DFT results

We ran SevenNet-0+D3(BJ) (machine-learned potential) on trigonal GaAlAs₂ in P3m1, #156 (+2% biaxial strain in the (0001) plane) and found that its minimum optical phonon frequency ω_min at the Γ point (imaginary modes negative) is 72.61 cm⁻¹.

When monoclinic Ga₂Al₂P₃As in Pm, #6 (+3.6% biaxial strain in the (100) plane, other dimensions held) is calculated with PBE+D3(BJ), the calculated band-gap energy is 0.98 eV.

We ran HSE06 on tetragonal PZT 50/50 in I4mm, #107 and found that its calculated band-gap energy is 3.41 eV.

We ran HSE06@PBE on SnSiC2 in P-4m2 (+1% biaxial strain in the (100) plane) and found that its calculated band-gap energy is 1.79 eV.

When cubic magnesium hydride in Pa3̄, #205 is calculated with PBEsol, the atomic volume is 9.1 A^3/atom. In experiments on MgH2 (P42/mnm), the volume is 10.27 Å³/atom (diffraction).

When La2YLuO6 in P3m1 is calculated with HSE06, the calculated band-gap energy is 5.05 eV.

We ran r2SCAN+rVV10 on Hf3ZrSe5Te3 in Pm (-4.5% biaxial strain in the (001) plane) and found that its total energy per atom referenced to zero strain is 41.88 meV atom⁻¹ and its average in-plane stress (σxx + σyy)/2 (tensile > 0) is -5.888 GPa.

We ran r²SCAN on orthorhombic magnesium orthostannate in Pbam, #55 and found that its calculated Eg (direct) is 3.353 eV.